First-principles data

- Sr2PtAuGa12 [I4/mmm]: HISS DOS within ~0.4 eV of E_F 0.217 states/eV per atom
- Cr3Si-type Mo₃Pt, 20 GPa: EAM (force field) volume 15.0 Å3/atom; vs experiment: Mo3Pt (Pm-3n) at ambient pressure: volume = 15.50 Å³/atom (diffraction)
- Ni1 Pd1 Sc1 Zn1 [F4̄3m]: GGA-PBEsol DOS within ~0.2 eV of E_F 0.661 states/eV per atom, average Fermi velocity 5.067 10⁵ m/s, elastic stiffness c11 135.9 GPa, elastic stiffness c12 140.0 GPa, elastic stiffness c44 60.75 GPa
- In3TiCu2O6 [C2/m]: MACE-MPA-0 (machine-learned potential) volume 14.7 Å3/atom